[r²SCAN] ZrSi₄GeN₈ [I-4], +0.8% (001) biaxial strain: unit-cell edge length a = 6.806 Å, cell length c = 6.510 Å, mass density = 4.276 g cm⁻³, average distance from each atom to its closest neighbor = 1.766 Å, shortest Ge–neighbor distance in the first coordination shell = 1.908 Å, longest Ge bond length in the first coordination shell = 1.908 Å
[GGA-PBE] rutile GeO2 [P42/mnm], at 16 GPa: static dielectric constant κ = 12.8; vs measured: GeO2 (P42/mnm) at ambient pressure: static permittivity 14.5 (single crystal, in the basal plane, infrared reflectance)